First-principles data

Crystal & Space group & System & Theory & Remark & Computed minimum direct band gap [eV] & measured \\
\hline
zinc blende beryllium selenide & - & - & GW (G0W0 from PBE) & - & 5.607 & smallest direct gap = 5.5 eV (zincblende, direct gap at zone centre) \\
MgCd2ZnTe4 & Pm & at 6 GPa & PBE0@PBE & - & 2.845 & - \\
GaB2N2P & P3m1 & P = 16 GPa & GW (G0W0 from PBEsol) & - & 2.008 & - \\
AsMnSe3 & C2/m & - & rev-vdW-DF2 & doubtful: the gap is so narrow that the bands may be crossed or inverted & 0.411 & - \\
Pb4ICl7 & Pm & - & HSE06@PBE & - & 3.916 & - \\
t-hafnium oxide & - & - & HSE06@PBE & - & 6.531 & HfO2 (phase not stated): smallest direct gap = 5.9 eV \\
Sb3N5 & Imm2 & - & r2SCAN & doubtful: the gap is so narrow that the bands may be crossed or inverted & 0.063 & - \\
cubic titanium disulfide & - & biaxially strained by +0.75% in the (001) plane & GFN1-xTB (tight binding) & - & 0.277 & - \\
α-GeTe & R3m & -0.8% biaxial strain in the (11-20) plane & HSE03 & - & 0.620 & - \\
silica & Ima2 & strained +4.5% in shear between [001] and [100] & HSE06@PBE & - & 7.578 & unstrained SiO2 (P42/mnm): optical gap = 8.75 eV (single crystal, 290 K, optical absorption threshold) \\
TiO2(B) & C2/m & +1.6% biaxial strain in the (001) plane & PBEsol & - & 2.783 & unstrained TiO2 (anatase, I41/amd): smallest direct gap = 3.5 eV \\
ZnHgTe2 (zinc mercury telluride) & R3m & biaxially strained by -1% in the (0001) plane & r2SCAN+SOC & doubtful: the gap is so narrow that the bands may be crossed or inverted & 0.132 & - \\
orthorhombic barium titanate & - & +3.6% biaxial (001) strain at constant perpendicular cell length & r2SCAN & - & 2.939 & unstrained BaTiO3 (P4mm): smallest direct gap = 3.05 eV (298 K, optical absorption) \\
Sc2AlGaO6 (scandium aluminum gallium oxide) & R3 & - & HSE06 & - & 6.606 & - \\
cubic perovskite cesium cadmium fluoride & - & +2% biaxial (001) strain at constant perpendicular cell length & PBEsol & - & 4.150 & - \\
GaAlN2 (gallium aluminum nitride) & P3m1 & uniaxial [1-100] strain of +2%, laterally clamped & HSE06@PBE & - & 3.684 & - \\
WSSe & R3m & - & GW (G0W0 from PBE) & - & 2.265 & WSSe (alloy, P63/mmc): optical gap = 1.77 eV (1 layer, micro-photoluminescence peak) \\
cubic NaTaO3 & Pm-3m & +1.5% uniaxial strain along [001] & HSE06 & - & 4.352 & unstrained NaTaO3 (perovskite, Pnma): band gap = 4.0 eV (powder, solid-state synthesis at 850 °C) \\
Hf8O13 & R-3 & - & PBE & - & 0.955 & - \\
YGa2N3 (yttrium gallium nitride) & P3m1 & - & LDA & - & 1.538 & - \\
4H-silicon carbide & - & initially P63mc & HSE06@PBE & - & 4.409 & SiC (cubic, F-43m): smallest direct gap = 6.0 eV (300 K) \\
Li2NbBiO6 (lithium niobium bismuth oxide) & R3 & biaxially strained by +4.5% in the (0001) plane & HSE06 & - & 2.634 & - \\
CdZnGe4O10 & Amm2 & biaxially strained by -0.8% in the (001) plane & PBEsol & - & 1.315 & - \\
BiSbSeTe2 & R3m & - & r2SCAN+D3(BJ) & - & 0.182 & - \\
Ga3AlN4 (gallium aluminum nitride) & P3m1 & +0.8% uniaxial strain parallel to [0001] & WC & - & 2.246 & Ga3AlN4 (alloy, P63mc): band gap = 3.95 eV (film, 106 nm, 300 K, spectroscopic ellipsometry) \\
HfGeSi4N8 & I-4 & +1.5% uniaxial strain along [001], other dimensions held & GLLB-SC & - & 4.103 & - \\
LaLuO3 & R-3c & - & mBJ & - & 3.791 & LaLuO3 (perovskite, Pnma): optical gap = 5.6 eV \\
GeSiO4 & P-421m & on the lattice of SnSiO4 & r2SCAN & - & 1.394 & - \\
defect chalcopyrite cadmium gallium selenide & - & biaxially strained by +4.5% in the (001) plane & HSE06 & - & 2.159 & unstrained CdGa2Se4 (I-4): smallest direct gap = 2.41 eV (direct, optical absorption) \\
Ge2SeTe & Pmn21 & strained +3.38% in shear between [001] and [010] & rev-vdW-DF2 & doubtful: the cells may differ in a second way, such as a distortion that only some of them made, so their differences needn't come from the stated change & 0.311 & - \\
Ga2AlN3 (gallium aluminum nitride) & P3m1 & P3m1-ordered, unlike-pair fraction 33% & TPSS & - & 2.384 & Ga2AlN3 (alloy, P63mc): band gap = 4.09 eV (film, photoluminescence peak) \\
InGaAl6N8 (indium gallium aluminum nitride) & Pm & +1.2% uniaxial strain parallel to [010] & HSE06@PBE & - & 3.816 & - \\